Simulation summary

Within GW (G0W0@PBEsol), MgGeTi2O6 (No. 146) is found to have a theoretical band gap of 2.7 eV.
Within r2SCAN, the (010) surface of CuAl3 (R-3m) (4.2 Å film) is found to have a theoretical band gap of 0.0 eV.
Cs3Cu2AuZr3N6 (C222) was studied in PBEsol, where its theoretical band gap equals 0.2 eV.
Measurements on BiSb3Te6 (alloy, R-3m) find a band gap of 0.17 eV (FTIR absorption edge). BiSb3Te6 (Pm) was studied in r²SCAN0, where its theoretical band gap equals 1.2 eV.
Experimentally, bulk AuAl2 (Fm-3m) has a band gap of 0 eV (a metal, no gap). Within PBE, the (110) facet of purple plague (AuAl2) (No. 225) (6.4 Å thick film) is found to have a theoretical band gap of 0.0 eV.
Within PBEsol, the (100) facet of TaP2 (tantalum diphosphide) (No. 12) (3.9 Å thick film) is found to have a theoretical band gap of 0.0 eV.
Measurements on bulk LiNbO3 (R3c) find an optical gap of 3.7 eV (298 K). the ferroelectric lithium niobate (11-20) surface (7.7 Å thick film) was studied in HSE06@PBE, where its theoretical band gap equals 4.8 eV.
The (11-20) surface of AlBiO3 (R-3) (7.6 Å film) was studied in HSE03, where its theoretical band gap equals 3.6 eV.
A 2D slab of ZrSnS4 (No. 10) (2 monolayers) was studied in HSE06, where its theoretical band gap equals 1.0 eV.
In the lab, CuGaSSe (I-42d) shows an optical gap of 1.92 eV (absorption). CuGaSSe (Cc) was studied in PBEsol, where its theoretical band gap equals 0.5 eV.
Experimentally, Cd0.2Zn0.8S (alloy, F-43m) has a band gap of 3.25 eV (film, 190 nm, optical absorption). ordered Cd0.2Zn0.8S (No. 160) was studied in PBE, where its theoretical band gap equals 1.9 eV.
MgV2O6 (C2/m) was studied in r2SCAN, where its theoretical band gap equals 2.9 eV.
As measured, Cu2HgI4 (I-42m) has a band gap of 1.96 eV (film, optical measurement). Within HSE06, the (101) facet of β-copper(I) tetraiodomercurate(II) (No. 121) (16.7 Å thick film) is found to have a theoretical band gap of 1.9 eV.
YGa3O6 (No. 146) was studied in PBE0, where its theoretical band gap equals 5.4 eV.
Within PBEsol, the Ni3In2Bi2 (110) surface (No. 12) (4.0 Å thick film) is found to have a theoretical band gap of 0.0 eV.
A 2D slab of BiSbSTe2 (No. 160) (layer number N = 1) was studied in HSE06@PBE, where its theoretical band gap equals 1.2 eV.
Within HSE06@PBE, Cs2AgBiI5Br (No. 107) is found to have a theoretical band gap of 1.4 eV.
A sheet of SnPtS4 (P2/m) (1 layer) was studied in LDA, where its theoretical band gap equals 1.1 eV.
Within r2SCAN, the Ni3Al2Sb2 (010) surface (No. 8) (5.9 Å thick film) is found to have a theoretical band gap of 0.0 eV.
Experiment gives SrHfO3 (Pnma) a band gap of 6.1 eV (film, spectroscopic ellipsometry). Within vdW-DF-C09, the (100) facet of SrHfO3 (strontium hafnate) (No. 62) (11.6 Å thick film) is found to have a theoretical band gap of 3.8 eV.
Within PBEsol, the ordered GeS0.5Te0.5 (010) surface (No. 8) (8.1 Å thick film) is found to have a theoretical band gap of 0.9 eV.
Na2Cd3Se2S2 (No. 35) was studied in HSE06@PBE, where its theoretical band gap equals 1.9 eV.
the InGaAlAs3 (11-20) surface (No. 156) (8.3 Å thick film) was studied in PBE, where its theoretical band gap equals 1.2 eV.
Experiment gives CdS (P63mc) a band gap of 2.5 eV (wurtzite). Within HSE06@PBE, wurtzite cadmium sulfide (No. 186) is found to have a theoretical band gap of 2.0 eV.
CaYAsS (No. 123) was studied in PBEsol, where its theoretical band gap equals 0.0 eV.
When bulk Si (Fd-3m) is measured, the band gap is 1.11 eV (300 K). the diamond cubic silicon (111) surface (12.5 Å layer with hydrogen surface passivation) was studied in PBEsol, where its theoretical band gap equals 0.9 eV.
Within PBEsol, the norsethite BaMgC2O6 (11-20) surface (No. 166) (10.1 Å thick film) is found to have a theoretical band gap of 3.8 eV.
the NaLi2Sc3N3Cl3 (010) surface (No. 8) (5.0 Å thick film) was studied in PBEsol, where its theoretical band gap equals 2.1 eV.
Within HSE06@PBE, LuNbO4 (lutetium niobate) (No. 65) is found to have a theoretical band gap of 4.3 eV.
Within PBEsol, a (001) slab of MgCuAl2 (approximately 14 Å thick, with Ti on the outermost Al sites) is found to have a theoretical band gap of 0.0 eV.
Within HSE06@PBE, ordered Sb2Se1.25S1.75 (No. 6) is found to have a theoretical band gap of 1.4 eV.
The (010) surface of AlBN2 (Cm) (5.4 Å film) was studied in HSE06@PBE, where its theoretical band gap equals 3.3 eV.